DFT results

We ran PET-OMat-S (machine-learned potential) on HfTiPdCu [P4mm] and found that its volume per atom is 16.3 Å^3/atom.
When BaAuZn3 [I4mm] is calculated with PET-MAD-S 1.6 (machine-learned potential), the volume per atom is 22.3 Å^3/atom.
We ran mBEEF on MgLa2HfO6 [R3] and found that its volume per atom is 13.0 Å^3/atom.
When BaPt3 [R-3m] is calculated with SOGGA11, the volume per atom is 25.2 Å^3/atom.
When In3GaSe3S [R3m] (under an applied pressure of 1 GPa) is calculated with DFT (LDA), the volume per atom is 25.5 Å^3/atom.
When ZnSiS3 [R-3] is calculated with SevenNet-l3i5 (machine-learned potential), the volume per atom is 20.5 Å^3/atom.
When BeZn3S4 [P-4m2] is calculated with PET-OMAD-S (machine-learned potential), the volume per atom is 17.9 Å^3/atom.
When half-Heusler TiIrAs is calculated with DFT (LDA), the volume per atom is 16.5 Å^3/atom.
We ran DFT-PBEsol on Y3NiAl3Ge2 [P-62m] and found that its volume per atom is 18.8 Å^3/atom. In experiments on Y3NiAl3Ge2 (P-62m), the volume is 19.31 Å³/atom (diffraction).
When K2MgSnS4 [I-42m] is calculated with DFT-PBEsol, the volume per atom is 24.3 Å^3/atom.
We ran DFT-PBEsol on SrCu3SO3 [Pm] and found that its volume per atom is 15.8 Å^3/atom.
We ran DFT-HSE06 on Au2CuSb2Sn [R3m] and found that its volume per atom is 23.2 Å^3/atom.
We ran DFT-HSE06 on Ca6Pb2NF [Fm-3m] and found that its volume per atom is 24.0 Å^3/atom.
We ran EAM (force field) on PdPt5Ag2 [Immm] (ε_[001] = -1.6%, uniaxial) and found that its volume per atom is 15.0 Å^3/atom.
We ran BEEF-vdW on BaTeSe2 [P4mm] (+2% biaxial strain in the (001) plane) and found that its volume per atom is 33.9 Å^3/atom.
We ran DFT-r2SCAN on MgCdZn2O4 [P-42m] and found that its volume per atom is 12.8 Å^3/atom.